Experimentally, Cu3Sn (Pmmn) has a volume of 14.05 Å³/atom (diffraction). At the DFT (PBEsol) level, Cu3Ti-type Cu₃Sn shows a volume per atom of 13.9 Å³ per atom.

According to DFT (r2SCAN), MoW3O12 (space group Im-3m) has a volume per atom of 13.7 Å³ per atom.

According to PW91, scandium indium oxide (ScIn₃O₆) (space group R3) has a volume per atom of 12.8 Å³ per atom.

According to PET-OMat-S (machine-learned potential), HfTa₂MoW₂C₆ (space group Pm) has a volume per atom of 11.0 Å³ per atom.